Calculated properties

crystal; space group; system; measured; functional; remark; result
PdCrCl6; C2; double counting: following, kelvin: 600; -; PBEsol+DMFT at 600 K, paramagnetic; -; "PM-phase electronic gap within DMFT 0.4 eV; largest PM-state long-lived site magnetic moment along one axis calculated with DMFT 3.0 Bohr magnetons"
rhombohedral KTa(BO₃)₂; R-3m; -; -; DFT-r2SCAN; -; E_form -2.77 eV atom⁻¹
cubic PtCu₃; Pm-3m; -; formation enthalpy = -0.1119 eV/atom (powder, direct synthesis calorimetry); DFT-PBE; -; E_form -0.14 eV atom⁻¹
trigonal Mn₇Fe₂Sb₈; P3m1; -; -; DFT-r2SCAN; -; magnetization M 1.85 μB/atom
orthorhombic OsAsTe; P2₁2₁2; -; -; DFT-r2SCAN; -; magnetization M 0.00 μB/atom
tetragonal Cs₂AgBiCl₆; P4/mmm; -; -; HSEsol; -; "calculated Eg^dir 1.33 eV; calculated density 4.24 g cm⁻³; decomposition energy (negative if stable) 36 meV atom⁻¹"
Pb2(PO4)I; P-1; -; -; DFT-r2SCAN; -; atomic volume 20.1 Å^3/atom
CaNiSi₂O₆ clinopyroxene; -; -; -; DFT-PBE; -; E_form -2.44 eV atom⁻¹
tetragonal KFeO₂; I-42d; double counting: following, kelvin: 600; -; PBEsol+DMFT at 600 K; -; DMFT magnetic-ion character of the band-edge states (lesser of the two edge values, 0 if there is no gap or a broad band defines it) 0.0 %
rhombohedral FeCrF₆; R-3; -; -; r²SCAN+U fit to orders, Monte Carlo; -; Curie temperature from energy mapping 96 K
monoclinic Li₂Ni₃F₁₂; P2; -; -; DFT-r2SCAN; -; E_form -2.17 eV atom⁻¹
orthorhombic Ca(ClO₄)₂·4H₂O; Fddd; -; Ca(ClO4)2(H2O)4 (P-1): density = 2.1 g/cm³; r²SCAN+D3; -; "calculated density 2.08 g cm⁻³; decomposition energy (negative if stable) 47 meV atom⁻¹"
monoclinic Ni₃UO₆; C2/m; -; -; r²SCAN+rVV10; -; "calculated density 7.60 g cm⁻³; decomposition energy (negative if stable) 48 meV atom⁻¹; cohesive energy 5.78 eV atom⁻¹"
rhombohedral Ni₂O₃; R-3; -; -; r²SCAN+U; -; calculated Eg^dir 0.73 eV
tetragonal CaGa₂Se₄; I-4; -; -; DFT-HSE06; -; calculated Eg^dir 3.27 eV
KLi2Bi; Fm-3m; -; -; DFT-PBE; -; calculated band gap Eg 0.57 eV
hexagonal Nb₄SiN₂S; P-6m2; -; -; r²SCAN+rVV10; -; atomic volume 13.5 Å^3/atom
hexagonal CaAuBi; P6₃mc; -; -; r²SCAN+rVV10; -; calculated band gap Eg 0.00 eV
orthorhombic TaRhB; Pnma; -; -; DFT-r2SCAN; -; E_form -0.62 eV atom⁻¹
α-Sr₂CrO₄; I4/mmm; -; Sr2CrO4 (I4/mmm): band gap = 0.3 eV (film, in-plane optical conductivity); DFT-HSE06; -; calculated band gap Eg 0.00 eV
tetragonal LuHfAs₂; P-4m2; without spin polarization; -; DFT-r2SCAN; -; bulk modulus B0 71 GPa
monoclinic Rb₂SiTe₂S; C2/m; -; -; DFT-HSE06; -; calculated Eg^dir 1.87 eV
hexagonal La₂O₃; -; -; density = 6.51 g/cm³ (approximate), cohesive energy = 7.04 eV per atom; DFT-r2SCAN; -; "calculated density 6.59 g cm⁻³; cohesive energy 6.96 eV atom⁻¹"
monoclinic BaBOF₃; P2₁; -; BaBOF3 (Pnma): volume = 14.17 Å³/atom (diffraction); DFT-PBE; -; atomic volume 13.6 Å^3/atom
orthorhombic BaAlF₅; Immm; -; -; DFT-r2SCAN; -; magnetization M 0.00 μB/atom
monoclinic HgB₂O₄; C2/c; -; -; DFT-r2SCAN; -; "shear modulus 29 GPa; modulus of elasticity 72 GPa"
tetragonal Nb₅GaSn₂; I4/mcm; -; -; DFT-PBE; -; "calculated density 8.63 g cm⁻³; decomposition energy (negative if stable) -21 meV atom⁻¹; cohesive energy 5.73 eV atom⁻¹; density of states at the Fermi level 0.62 per eV per atom"
cinnabar-type HgSe; P3₁21; -; HgSe (F-43m): volume = 28.07 Å³/atom (diffraction); optB86b-vdW; -; atomic volume 26.4 Å^3/atom
Ba2Os3Ir9P4; I4mm; -; -; DFT-r2SCAN; -; magnetization M 0.00 μB/atom
tetragonal Mn₅Fe₆Cu₃; P4mm; -; -; DFT-r2SCAN; the magnetic order is undecided; "maximum magnetic moment on an individual atom 3.58 Bohr magnetons; Js 0.99 T; absolute spin polarisation at the Fermi level 14 %; energy of the lowest non-ferromagnetic order relative to the ferromagnetic state -47 meV per magnetic atom"
EuCrReB6; Imm2; -; -; DFT-PBE; -; atomic volume 9.8 Å^3/atom
Lu2Sc5Cr3N10; C2; -; -; HSE06+D3; -; magnetization M 0.00 μB/atom